Calculated properties

GLLB-SC gives ordered Cd₀.₅Zn₀.₅S (P3m1, no. 156) (biaxial ε_∥ = +1.5%, (0001) plane) a reciprocal of the direction-averaged inverse hole effective mass of 0.517 mₑ.

vdW-DF2 predicts that Ba3ZrHf2O9 (P4/mmm) has an effective mass of electrons of 0.54 mₑ.

GGA-PBEsol predicts that OsSbS (P2₁/c, no. 14) has a minimum distance from Os to its nearest neighbors of 2.329 Å and a distance from Os to its farthest first-shell neighbor of 2.810 Å.

PBE+U predicts that MnS₂O₆ (P2₁/c, no. 14) has a lattice constant a of 5.132 Å, a b of 9.011 Å, a lattice constant c of 6.487 Å and a β angle of the conventional unit cell of 116.0 deg.

PET-MAD-S 1.6 (machine-learned potential) predicts that monoclinic WO₃ (P2₁/c, no. 14) has an average volume per atom of 13.5 Å³/atom. In experiments on it, the volume is 13.24 Å³/atom (diffraction).

GGA-PBE gives ordered Sn₀.₆₂₅Si₀.₃₇₅ (P4̄3m, no. 215) an average volume per atom of 30.0 Å³/atom.

PET-OMat-S (machine-learned potential) predicts that Hg₃SSeTe (P3m1, no. 156) has a ΔH_f of -0.13 eV per atom.

GGA-PBE predicts that NbScSr₄O₈ (C2/m, no. 12) has a density of 4.880 g cm⁻³, a nearest-neighbor distance averaged over all atoms of 2.146 Å, a lattice constant a of 13.40 Å, a b of 4.047 Å, a lattice constant c of 8.118 Å and a β angle of the conventional unit cell of 107.7 deg.

GGA-PBE gives PtTaGe (P4/nmm, no. 129) (at 6 GPa) an average volume per atom of 16.7 Å³/atom.

GGA-PBEsol gives LaHF (F-43m) (at 12 GPa) an average volume per atom of 13.8 Å³/atom.

r²SCAN gives Zr2NCl (P-6m2) an electronic DOS in a window of about ±0.2 eV centered on the Fermi energy of 0.342 states/eV per atom and a Fermi velocity averaged over the Fermi surface of 4.191 10⁵ m/s.

GGA-PBEsol predicts that RuNi (R-3m) has an electronic DOS in a window of about ±0.2 eV centered on the Fermi energy of 1.484 states/eV per atom, a Fermi velocity averaged over the Fermi surface of 3.086 10⁵ m/s, a direction-averaged Drude plasma frequency of 6.505 eV, an intraband plasma energy for polarisation parallel to the basal plane of 6.990 eV, a Drude plasma energy ħω_p along the c axis of 5.405 eV and a directionally averaged resistivity–mean free path product of 4.711 10⁻¹⁶ Ω m².

PBE+D3(BJ) gives Al₅Cu₄Ag (C2/m, no. 12) an average volume per atom of 14.4 Å³/atom.

LDA gives ordered W₀.₅Mo₀.₅Se₂ (Pm, no. 6) a ΔH_f of -0.53 eV per atom.

PW91 predicts that MgZn3O4 (Amm2) (-1% uniaxial strain along [010]) has a calculated minimum direct band gap of 1.326 eV. Experimentally, Mg0.25Zn0.75O (alloy, wurtzite, P63mc) has a band gap of 3.8 eV (film, 300 K, optical absorption).

AM05 gives WVO₅ (I4mm, no. 107) an electronic DOS in a window of about ±0.2 eV centered on the Fermi energy of 0.312 states/eV per atom.